Computed values

Calculations on RbNaH2O2 (Pm) (+1% biaxial strain in the (001) plane) with PBE0 yield a calculated band gap of 4.86 eV.
Calculations on CuW (P4/mmm, No. 123) with PBE (remark: doubtful) yield a density of 14.64 g/cm³.
With PBE, we obtain for V (Im-3m) a volume of 13.5 Å³ per atom. Measurements on it find a volume of 13.88 Å³/atom (diffraction).
Calculations on Mn3O6Te (R-3, No. 148) with HSE06 (remark: not the ground state) yield a calculated band gap of 2.01 eV. Experimentally, it has a band gap of 2.6 eV (powder, UV-vis diffuse reflectance).